DFT results

We ran r²SCAN on Sr2CaF7 (C2/m) (remark: has imaginary modes; may be too low, without LO-TO splitting) and found that its highest phonon frequency is 367 cm-1.
We ran r2SCAN+U+rVV10 on MnCl2·2H2O (C2/m) (remark: has imaginary modes) and found that its highest phonon frequency is 3677 cm-1 and its highest longitudinal phonon frequency at gamma is 3676 cm-1.
We ran r2SCAN+rVV10 on pyrite-type magnesium ditelluride and found that its highest phonon frequency is 255 cm-1, its highest longitudinal phonon frequency at gamma is 255 cm-1, its mean phonon frequency is 134 cm-1, its Debye temperature of the mean phonon frequency is 258 K, its widest phonon gap is 76 cm-1 and its zero point energy is 25.0 meV/atom.
We ran r²SCAN on InRuO4 (P2_1/c) and found that its highest phonon frequency is 750 cm-1, its mean phonon frequency is 365 cm-1, its Debye temperature of the mean phonon frequency is 700 K, its widest phonon gap is 26 cm-1, its zero point energy is 67.9 meV/atom and its isochoric specific heat at 298 K is 0.405 J/(g K).
We ran r²SCAN on CsNbO3 (cesium niobate) (P2_1/c) and found that its highest phonon frequency is 876 cm-1, its mean phonon frequency is 312 cm-1, its Debye temperature of the mean phonon frequency is 599 K, its widest phonon gap is 40 cm-1, its zero point energy is 58.0 meV/atom and its isochoric specific heat at 298 K is 0.363 J/(g K).
When Ga2Se3 (gallium(III) selenide) (I4_1md) is calculated with r2SCAN+rVV10, the highest phonon frequency is 315 cm-1, the highest longitudinal phonon frequency at gamma is 315 cm-1, the mean phonon frequency is 160 cm-1, the Debye temperature of the mean phonon frequency is 307 K, the widest phonon gap is 10 cm-1 and the zero point energy is 29.7 meV/atom.
When Ag6SbF12 (R-3) is calculated with r²SCAN (remark: may be too low, without LO-TO splitting), the highest phonon frequency is 623 cm-1.
When GeRuTe (P21/c) is calculated with r²SCAN, the highest phonon frequency is 280 cm-1, the highest longitudinal phonon frequency at gamma is 280 cm-1, the mean phonon frequency is 175 cm-1, the Debye temperature of the mean phonon frequency is 336 K, the widest phonon gap is 0 cm-1 and the zero point energy is 32.5 meV/atom.
When CsAl(NH2)4 (P4/n) is calculated with r2SCAN+rVV10, the highest phonon frequency is 3562 cm-1, the mean phonon frequency is 1103 cm-1, the Debye temperature of the mean phonon frequency is 2116 K, the widest phonon gap is 1844 cm-1, the zero point energy is 205.1 meV/atom and the isochoric specific heat at 298 K is 0.798 J/(g K).
When ε-dititanium nitride (P4_2/mnm) is calculated with r²SCAN, the highest phonon frequency is 642 cm-1, the mean phonon frequency is 360 cm-1, the Debye temperature of the mean phonon frequency is 691 K, the widest phonon gap is 99 cm-1, the zero point energy is 67.0 meV/atom and the isochoric specific heat at 298 K is 0.524 J/(g K).
When Rh2O3(II)-type iron(III) oxide is calculated with r2SCAN+U, the highest phonon frequency is 671 cm-1, the mean phonon frequency is 359 cm-1, the Debye temperature of the mean phonon frequency is 689 K, the widest phonon gap is 0 cm-1, the zero point energy is 66.8 meV/atom and the isochoric specific heat at 298 K is 0.601 J/(g K). Experimentally, Fe2O3 (R-3c) has a Debye temperature of 660 K (calorimetric, near 0 K, from T^3 law).
We ran r2SCAN+rVV10 on C18H14MnN8O4 (P-1) and found that its highest phonon frequency is 3535 cm-1, its highest longitudinal phonon frequency at gamma is 3535 cm-1, its mean phonon frequency is 990 cm-1, its Debye temperature of the mean phonon frequency is 1900 K, its widest phonon gap is 735 cm-1 and its zero point energy is 184.2 meV/atom.
When MgHgSn2P4 (I-4) is calculated with r2SCAN+rVV10, the highest phonon frequency is 380 cm-1, the highest longitudinal phonon frequency at gamma is 380 cm-1, the mean phonon frequency is 213 cm-1, the Debye temperature of the mean phonon frequency is 409 K, the widest phonon gap is 58 cm-1 and the zero point energy is 39.6 meV/atom.
When TaCrP (Pnma) is calculated with r²SCAN, the highest phonon frequency is 437 cm-1, the mean phonon frequency is 255 cm-1, the Debye temperature of the mean phonon frequency is 489 K, the widest phonon gap is 39 cm-1, the zero point energy is 47.4 meV/atom and the isochoric specific heat at 298 K is 0.246 J/(g K).
We ran r²SCAN on Ca2RhTiO6 (P2_1/c) (remark: may be too low, without LO-TO splitting) and found that its highest phonon frequency is 770 cm-1.
We ran r²SCAN on Ba6Ir5O16 (Cmce) (remark: has imaginary modes; may be too low, without LO-TO splitting) and found that its highest phonon frequency is 712 cm-1.
When BaLaCuTe3 (P21/m) is calculated with r2SCAN+rVV10, the highest phonon frequency is 170 cm-1, the highest longitudinal phonon frequency at gamma is 170 cm-1, the mean phonon frequency is 94 cm-1, the Debye temperature of the mean phonon frequency is 180 K, the widest phonon gap is 0 cm-1 and the zero point energy is 17.4 meV/atom.
We ran r²SCAN on Ba2ScNbS6 (R-3m) (remark: has imaginary modes; may be too low, without LO-TO splitting) and found that its highest phonon frequency is 472 cm-1.
We ran r²SCAN on CdGaAsS (R3m) and found that its highest phonon frequency is 355 cm-1, its highest longitudinal phonon frequency at gamma is 355 cm-1, its mean phonon frequency is 178 cm-1, its Debye temperature of the mean phonon frequency is 341 K, its widest phonon gap is 15 cm-1 and its zero point energy is 33.1 meV/atom.
When SrLu2O4 (Pnma) is calculated with r²SCAN, the highest phonon frequency is 624 cm-1, the highest longitudinal phonon frequency at gamma is 624 cm-1, the mean phonon frequency is 284 cm-1, the Debye temperature of the mean phonon frequency is 545 K, the widest phonon gap is 21 cm-1 and the zero point energy is 52.9 meV/atom.
We ran r²SCAN on Li3NbO4 (I-43m) and found that its highest phonon frequency is 835 cm-1, its highest longitudinal phonon frequency at gamma is 830 cm-1, its mean phonon frequency is 381 cm-1, its Debye temperature of the mean phonon frequency is 731 K, its widest phonon gap is 66 cm-1 and its zero point energy is 70.9 meV/atom.
When CuAuF5 (C2/c) is calculated with r2SCAN+rVV10, the highest phonon frequency is 634 cm-1, the highest longitudinal phonon frequency at gamma is 634 cm-1, the mean phonon frequency is 281 cm-1, the Debye temperature of the mean phonon frequency is 539 K, the widest phonon gap is 0 cm-1 and the zero point energy is 52.3 meV/atom.
We ran r2SCAN+U on La2FeGaO6 (P2_1/c) and found that its highest phonon frequency is 689 cm-1, its mean phonon frequency is 309 cm-1, its Debye temperature of the mean phonon frequency is 593 K, its widest phonon gap is 39 cm-1, its zero point energy is 57.5 meV/atom and its isochoric specific heat at 298 K is 0.406 J/(g K).
We ran r²SCAN on Sr3DyRhO6 (R-3c) and found that its highest phonon frequency is 599 cm-1, its highest longitudinal phonon frequency at gamma is 599 cm-1, its mean phonon frequency is 289 cm-1, its Debye temperature of the mean phonon frequency is 553 K, its widest phonon gap is 14 cm-1 and its zero point energy is 53.7 meV/atom.
We ran r2SCAN+rVV10 on K2CuTaSe4 (Fddd) and found that its highest phonon frequency is 299 cm-1, its highest longitudinal phonon frequency at gamma is 298 cm-1, its mean phonon frequency is 129 cm-1, its Debye temperature of the mean phonon frequency is 248 K, its widest phonon gap is 79 cm-1 and its zero point energy is 24.0 meV/atom.
When W6Co6C (Fd-3m) is calculated with r²SCAN, the highest phonon frequency is 636 cm-1, the mean phonon frequency is 215 cm-1, the Debye temperature of the mean phonon frequency is 412 K, the widest phonon gap is 267 cm-1, the zero point energy is 40.0 meV/atom and the isochoric specific heat at 298 K is 0.198 J/(g K). In experiments on it, the Debye temperature is 402 K (calorimetric, T^3 term of low-temperature specific heat).
When AgSn4(PO4)6 (P-1) is calculated with r²SCAN (remark: may be too low, without LO-TO splitting), the highest phonon frequency is 1221 cm-1.
We ran r2SCAN+U on α-nickel molybdate and found that its highest phonon frequency is 1023 cm-1, its highest longitudinal phonon frequency at gamma is 1021 cm-1, its mean phonon frequency is 391 cm-1, its Debye temperature of the mean phonon frequency is 750 K, its widest phonon gap is 103 cm-1 and its zero point energy is 72.7 meV/atom.
When laitakarite (Bi4Se3) is calculated with r2SCAN+rVV10 (remark: may be too low, without LO-TO splitting), the highest phonon frequency is 167 cm-1.
We ran r²SCAN on Ba3Al10TiO20 (C2/m) and found that its highest phonon frequency is 988 cm-1, its highest longitudinal phonon frequency at gamma is 986 cm-1, its mean phonon frequency is 436 cm-1, its Debye temperature of the mean phonon frequency is 837 K, its widest phonon gap is 12 cm-1 and its zero point energy is 81.1 meV/atom.
When phenacite (beryllium silicate) is calculated with r²SCAN, the highest phonon frequency is 1122 cm-1, the highest longitudinal phonon frequency at gamma is 1122 cm-1, the mean phonon frequency is 598 cm-1, the Debye temperature of the mean phonon frequency is 1148 K, the widest phonon gap is 32 cm-1 and the zero point energy is 111.3 meV/atom. Experimentally, Be2SiO4 (R-3) has a Debye temperature of 939 K (calorimetric, low-temperature heat capacity).
When Cu3Sn (Cmcm) is calculated with r²SCAN, the highest phonon frequency is 219 cm-1, the mean phonon frequency is 132 cm-1, the Debye temperature of the mean phonon frequency is 254 K, the widest phonon gap is 0 cm-1, the zero point energy is 24.6 meV/atom and the isochoric specific heat at 298 K is 0.311 J/(g K).